Simulation summary

crystal & symmetry & system & theory & remark & result & observed \\
\hline
K$_{2}$SnF$_{6}$ & #225 & - & PBEsol & doubtful & hole effective mass (harmonic mean over directions) 4.054 mₑ & - \\
Zn$_{4}$O$_{3}$S & #121 & uniaxial strain ∥ [110]: +1.6%, transverse dimensions constant & r2SCAN & - & hole effective mass (harmonic mean over directions) 0.481 mₑ; energy relative to the unstrained structure 2.128 meV/atom; σ (uniaxial, tension positive) 3.141 GPa & - \\
C$_{18}$H$_{10}$Cl$_{2}$O$_{2}$S$_{2}$ & #2 & uniaxial [100] strain of +1.5% & rVV10 & doubtful & hole effective mass (harmonic mean over directions) 4.396 mₑ & - \\
In3GaTa4O16 & C2 & on the lattice of In3GaV4O16 & LDA+U & - & hole effective mass (harmonic mean over directions) 2.173 mₑ & - \\
Pb$_{3}$CdS$_{2}$Se$_{2}$ & #160 & -0.75% isotropic strain within the (11$\bar{2}$0) plane & r2SCAN & - & hole effective mass (harmonic mean over directions) 0.301 mₑ; energy relative to the unstrained structure 0.863 meV/atom; ⟨σ$_{∥}$⟩ (tension positive) -0.649 GPa & - \\
wurtzite GaP & P63mc & - & r2SCAN & - & hole effective mass (harmonic mean over directions) 0.283 mₑ & GaP (zincblende, F-43m): hole mass 0.5 m_e (300 K) \\
SnS & #11 & keeping the SnSe lattice & LDA & - & hole effective mass (harmonic mean over directions) 0.279 mₑ & unstrained SnS (orthorhombic, Pnma): hole mass 0.95 m_e (density-of-states) \\
ordered In$_{0.4}$Al$_{0.6}$P & #160 & -2% isotropic strain within the (0001) plane & PBEsol & - & hole effective mass (harmonic mean over directions) 0.310 mₑ; energy relative to the unstrained structure 9.501 meV/atom; ⟨σ$_{∥}$⟩ (tension positive) -3.455 GPa & - \\
W2MoSe4Te2 & P3m1 & -0.75% biaxial strain in the (0001) plane & TASK & - & hole effective mass (harmonic mean over directions) 0.737 mₑ & - \\
PbZnTe$_{2}$ & #156 & - & r2SCAN & - & hole effective mass (harmonic mean over directions) 0.467 mₑ & - \\
KYNiCl6 & P312 & - & PBEsol & doubtful & hole effective mass (harmonic mean over directions) 4.727 mₑ & - \\
Y$_{6}$WS$_{12}$ & #148 & -2.4% isotropic strain within the (0001) plane & LDA & - & hole effective mass (harmonic mean over directions) 0.559 mₑ & - \\
C$_{8}$H$_{4}$N$_{2}$S$_{2}$ & #14 & at a pressure of 4 GPa & rVV10 & - & hole effective mass (harmonic mean over directions) 1.890 mₑ & - \\
MgPb$_{2}$SeTe$_{2}$ & #71 & - & PBEsol & - & hole effective mass (harmonic mean over directions) 0.204 mₑ & - \\
CsPbBr3 & P4/mbm & -1.2% biaxial strain in the (001) plane & BEEF-vdW & - & hole effective mass (harmonic mean over directions) 0.255 mₑ & unstrained CsPbBr3 (Pnma): hole mass 0.26 m_e (angle-resolved photoelectron spectroscopy) \\
RbBeAs & #194 & - & LDA & - & hole effective mass (harmonic mean over directions) 0.289 mₑ & - \\